Calculations on ZrZnInAl (space group Pmmm) with GGA-PBEsol yield a volume of 18.0 Å³/atom.
Calculations on WMoPt₄ (space group P4/mmm) ([001] axis strained uniaxially by +1.6%) with r²SCAN yield a mean transverse strain of -0.479 %.
Calculations on Ba₃SrHf₂Se₈ (space group C2) with TPSS (remark: doubtful: it includes the strain energy of another functional's geometry) yield a formation energy of -1.78 eV/atom.
Calculations on HgGa₄P₄Se (space group R3m) ((0001) biaxial strain, ε = +1.5%) with r²SCAN yield a lowest optical phonon at the zone centre (negative if imaginary) of 24.41 cm⁻¹.
With PET-OMat-S (machine-learned potential), we obtain for Ru₂AlCu (space group R-3m) an elastic constant C44 of 69.10 GPa, a Poisson's ratio (Hill average) of 0.327, a longitudinal speed of sound in a polycrystal of 5.758 km/s, a transverse speed of sound in a polycrystal of 2.919 km/s and an elastic Debye temperature of 408.0 K.
Calculations on Y₂Ir₂In (space group Immm) ((100) biaxial strain, ε = +1.5%) with GGA-PBEsol yield a volume of 21.2 Å³/atom.
With GGA-PBEsol, we obtain for RhPt₂Pd (space group P4/mmm) a lowest optical phonon at the zone centre (negative if imaginary) of 85.99 cm⁻¹.
Calculations on Mg₂CrSO₈ (space group Amm2) with LDA (remark: doubtful) yield a mean electron effective mass of 2.49 m_e.
Calculations on Ga4AlN4As (space group I-4m2) with MACE-MPA-0 (machine-learned potential) (remark: doubtful: it relaxed to a cell whose proportions differ from the given one's by over 8%) yield an elastic constant C44 of 54.13 GPa, a Poisson's ratio (Hill average) of 0.290, a Vickers hardness (empirical estimate) of 7.664 GPa, a longitudinal speed of sound in a polycrystal of 5.620 km/s, a transverse speed of sound in a polycrystal of 3.054 km/s and an elastic Debye temperature of 427.8 K.
With GGA-PBEsol, we obtain for Nb₈Cu₂AlIn (space group P422) a bulk modulus of 173 GPa.
With HSE12+SOC, we obtain for InCuSb (space group F-43m) a volume of 22.4 Å³/atom.
Calculations on Tl₂BaSn₂Te₄ (space group C2/m) ([010] axis strained uniaxially by -3%) with r²SCAN yield a lattice constant a of 18.67 Å, a lattice constant b of 4.351 Å, a lattice constant c of 9.123 Å, a density of 6.521 g/cm³, a mean distance to the nearest neighbour of 3.093 Å and a shortest distance from Ba to its first shell of neighbours of 3.437 Å.
Calculations on MgScAlO₄ (space group R3m) with AM05 yield a calculated band gap of 4.38 eV.
With r²SCAN, we obtain for CaMnRhP₂ (space group I-4m2) a formation energy of -0.90 eV/atom.
Calculations on Hf2ZrS3Se3 (space group P3m1) with HSE06+D3 yield a calculated band gap of 0.95 eV.
With HSE, we obtain for CV₂ (space group P-3m1) (uniaxial ε_[11-20] = +2.4%, ε_⊥ = 0) a density of states within about 0.2 eV of the Fermi level of 0.296 states/eV per atom, a mean Fermi velocity of 2.809 10⁵ m/s, an energy relative to the unstrained cell of 8.333 meV/atom and a uniaxial stress, positive in tension of 10.56 GPa.
With r²SCAN, we obtain for CaCuO₂ (space group P4/mmm) ((110) biaxial strain, ε = +0.8%) an electron-phonon coupling constant λ of 0.119 and an electrons' mean free path at 300 K of 30.32 nm.
Calculations on Hg₄SnGe₃S₄ (space group P3m1) with PET-OMAD-S (machine-learned potential) (remark: doubtful: it relaxed to a cell whose proportions differ from the given one's by over 8%) yield an elastic constant C44 of 10.62 GPa, a Poisson's ratio (Hill average) of 0.364, a longitudinal speed of sound in a polycrystal of 2.302 km/s, a transverse speed of sound in a polycrystal of 1.064 km/s and an elastic Debye temperature of 126.2 K.
Calculations on Al₃Te₂Se (space group C2/m) with SevenNet-l3i5 (machine-learned potential) yield a highest zone-centre vibration of the computed cell of 261.4 cm⁻¹.
With PET-OMAD-S+D3(BJ) (machine-learned potential), we obtain for Al₄P₂AsSb (space group Pmm2) (at p = 0.5 GPa) a volume of 22.2 Å³/atom.
With PET-OMat-S (machine-learned potential), we obtain for Sc₂LaSi₆ (space group P6/mmm) a bulk modulus of 81 GPa.
Calculations on TaTiSi₄ (space group Cm) with HSE yield a calculated band gap of 0.00 eV.
With r²SCAN, we obtain for Nb2H (space group C222) a volume of 13.1 Å³/atom.
Calculations on RhIn₂ (space group Fm-3m) with HSE yield a volume of 21.0 Å³/atom.
Calculations on FrRbLuInI6 (space group F-43m) with r²SCAN yield a hole mass (harmonic mean over directions) of 0.508 m_e and a highest zone-centre vibration of the computed cell of 128.9 cm⁻¹.
Experiment gives unstrained SrO2 (I4/mmm) a volume of 13.76 Å³/atom (diffraction). Calculations on strontium dioxide (space group Immm) ([100] axis strained uniaxially by -1%) with GGA-PBEsol yield a volume of 15.0 Å³/atom.
With r²SCAN+D3(BJ), we obtain for Ta₃S₂ (space group I4/mmm) (remark: without LO-TO splitting) a highest zone-center phonon frequency of 317 cm-1.
Calculations on LaBi₂O₄Br (space group P4/mmm) with MACE-MPA-0 (machine-learned potential) yield a lowest optical phonon at the zone centre (negative if imaginary) of 33.47 cm⁻¹.
Calculations on Rb₂SBr₆ (space group Fm-3m) with PBEsol+D3 yield a volume of 28.9 Å³/atom.
Calculations on FeCo₃Ga₄ (space group P4/mmm) with r²SCAN (remark: doubtful) yield a volume of 12.0 Å³/atom.
Calculations on MgNi₂Al (space group P4/mmm) ([110] axis strained uniaxially by +0.75%) with r²SCAN yield a density of states within about 0.2 eV of the Fermi level of 0.536 states/eV per atom, a mean Fermi velocity of 4.871 10⁵ m/s, an energy relative to the unstrained cell of 0.180 meV/atom and a uniaxial stress, positive in tension of 1.145 GPa.
With PET-OMAD-S (machine-learned potential), we obtain for BeCdPb2P4 (space group I-4) a bulk modulus of 61 GPa.